According to r²SCAN, Br3Cs5FH (space group #8) has a lowest Γ-point phonon frequency excluding acoustic modes (imaginary reported as negative) of 23.45 1/cm, a mean electronic dielectric constant ε∞ of 2.513 and a polarization-averaged long-wavelength refractive index of 1.585.
According to PBEsol, CaCuP (space group P63/mmc) has a lowest Γ-point phonon frequency excluding acoustic modes (imaginary reported as negative) of 102.5 1/cm.
At the BLYP level, Nb5Ti (space group #12) shows a DOS near EF (about ±0.2 eV) of 1.655 states/eV per atom.
At the HSE06 level, Ca4PCl5 (space group C2/m) shows a V/N of 28 Å^3/atom.
Experimentally, BaO (Fm-3m) has a highest zone-centre phonon of 146 cm⁻¹ (infrared TO mode). At the PBEsol+D3(BJ)+SOC level, NiAs-type barium monoxide (remark: without LO-TO splitting) shows a maximum zone-center phonon frequency (no LO-TO splitting) of 442 1/cm.
At the HSE12 level, Se6TaTiZr (space group #156) ((0001)-plane biaxial strain: +1.5%, cell clamped out of plane) shows a DOS near EF (about ±0.2 eV) of 0.281 states/eV per atom.
At the HSE03 level, GeHfO8Si2 (space group #65) shows a calculated Eg of 4.8 eV.
According to HSEsol, CaO2 (calcium peroxide) (space group #63) (ε_biax = -3% in the (001) plane) has a calculated Eg of 4.5 eV.
At the r2SCAN+D3(BJ)-ATM level, AgI5Zn2 (space group #1) (under 1.5 GPa) shows a V/N of 33 Å^3/atom.
According to rVV10, CPSb2Zr4 (space group #164) has a DOS near EF (about ±0.2 eV) of 0.583 states/eV per atom.
At the r²SCAN level, CdMg2Pd3Zn2 (space group #71) shows a V/N of 16 Å^3/atom.
According to PET-MAD-S 1.6 (machine-learned potential), F6HgLiRb (space group #149) has a V/N of 17 Å^3/atom.